Q: What does PW91 give for the (0001) surface of hexagonal Li3Sb [P63/mmc] (12.5 Å film) (remark: doubtful: it includes the strain energy of another functional's geometry)?
A: The surface energy per unit area is 0.36 J/m^2.

Q: What does HSE06@PBE give for a (11-20) slab of ordered Hg0.5Zn0.5S [R3m] (8.1 Å film)?
A: The theoretical band gap E_g is 2.26 eV.

Q: What does PBEsol give for Sn_In (4-fold site) in ordered InGa0.5Al0.5O3 [Cm] (1 in 6)?
A: The lattice parameter a is 12.11 Å, the unit cell dimension b is 3.132 Å, the lattice parameter c is 6.465 Å, the average nearest-neighbor distance at the 4-coordinate dopant site is 2.016 Å and the change in average atomic volume is 0.662 %.

Q: What does LDA give for a (100) film of AgIn (about 7 Å thick (on the ordered crystal's own axes), with Bi for the outermost In) (remark: doubtful)?
A: The average DOS within approximately ±0.2 eV of the Fermi level is 0.389 states/eV per atom.

Task: estimate the PBEsol result for a (10-10) slab of Ni2In3 [P-3m1] (3.8 Å film).
Answer: average DOS within approximately ±0.2 eV of the Fermi level 0.890 states/eV per atom

Task: estimate the LDA result for MnFeNi2Pt4 [I4/mmm] (remark: doubtful: it includes the strain energy of another functional's geometry).
Answer: ΔE_mix vs. Fm-3m MnFeNi6 and Fm-3m MnFePt6 -34.24 meV/atom

Q: What does PBE give for Ga_Sn in La2SnS5 [Pbam] (1 in 4)?
A: The lattice parameter a is 7.883 Å, the unit cell dimension b is 11.33 Å, the lattice parameter c is 4.036 Å, the average nearest-neighbor distance at the 6-coordinate dopant site is 2.545 Å and the change in average atomic volume is -1.291 %.

Task: estimate the revPBE result for ZrGeSi4N8 [Pm].
Answer: average electron effective mass 0.82 m_0

Q: What does rev-vdW-DF2 give for a (001) slab of scheelite-type PbWO4 [I4_1/a] (6.0 Å film)?
A: The EA is 3.95 eV.

Q: What does r2SCAN give for TaWMoP3 [P3m1] (remark: doubtful: it includes the strain energy of another functional's geometry)?
A: The E_f is -0.70 eV/atom.

Task: estimate the PBE result for C substituting for O (next to 3 Mn) in Mn3BiO8 [R-3m] (1 in 16).
Answer: lattice parameter a 5.729 Å, lattice parameter c 16.55 Å, average nearest-neighbor distance at the 3-coordinate dopant site 1.877 Å and change in average atomic volume 0.035 %

Task: estimate the r2SCAN result for a 2D sheet of BiSc2SbTe6 (remark: doubtful).
Answer: ionization potential 5.37 eV

Q: What does PBE give for alpha-quartz GeO2 [P3221]?
A: The mean atomic volume is 14.2 Å³/atom.
In experiments on it, the volume is 13.54 Å³/atom (298 K, diffraction).

Task: estimate the r2SCAN result for Rb2Pb2Cl3IBr2 [Pmm2].
Answer: harmonic mean of the directional hole effective masses 0.226 m_0

Q: What does PBE give for V_In^× in In2AlAs3 [Cm] (30-atom cell) (remark: doubtful: the moment doesn't fit the electron count, so bands are partly filled on this k-mesh)?
A: The total magnetization of the cell is 1.173 μB and the highest spin magnetic moment among all atomic sites is 0.159 μB.

Task: estimate the PBEsol result for a (11-20) slab of ordered Cd0.5Zn0.5Te [R3m] (4.4 Å film).
Answer: EA 3.22 eV

Q: What does r2SCAN+rVV10 give for a neutral Te vacancy (next to 6 Bi) in Pb2Bi2Te5 [P-3m1] (36-atom cell, from the pure elements) (remark: doubtful)?
A: The defect formation energy is 1.99 eV.

Q: What does r2SCAN+rVV10 give for V substituting for Zr in ZrO2 [P42/nmc] (1 in 8)?
A: The total magnetization of the cell is 1 μB and the highest spin magnetic moment among all atomic sites is 0.971 μB.

Task: estimate the vdW-DF-cx result for Mn2SSe [C2/m] (under +3.6% of biaxial strain in the (11-20) plane ({110} on the underlying cubic axes)) (remark: not the ground state).
Answer: average DOS within approximately ±0.4 eV of the Fermi level 0.598 states/eV per atom, degree of spin polarisation around E_F -18.40 % and highest spin magnetic moment among all atomic sites 4.122 μB

Q: What does r2SCAN+rVV10 give for NaCrSe2 [R-3m] (remark: doubtful: it includes the strain energy of another functional's geometry)?
A: The E_f is -1.10 eV/atom.

Task: estimate the PBE result for V_N^× in Zr3CN2 [P-3m1] (24-atom cell).
Answer: average DOS within approximately ±0.4 eV of the Fermi level 0.310 states/eV per atom

Task: estimate the PBE result for CoCuAl [F-43m].
Answer: average DOS within approximately ±0.2 eV of the Fermi level 1.054 states/eV per atom, mean Fermi speed 2.569 10⁵ m/s, degree of spin polarisation around E_F -42.59 %, polycrystalline shear modulus in the Voigt-Reuss-Hill approximation 3.52 GPa, E_Hill 10.44 GPa and elastic constant C12 107.0 GPa

Task: estimate the MACE-MPA-0 (machine-learned potential) result for As_Sn in ordered Sn0.1Si0.9 [R3m] (1 in 4).
Answer: substitutional energy -0.50 eV

Q: What does r2SCAN give for ordered W0.75Mo0.25TeSe [Pm]?
A: The average DOS within approximately ±0.4 eV of the Fermi level is 0.230 states/eV per atom.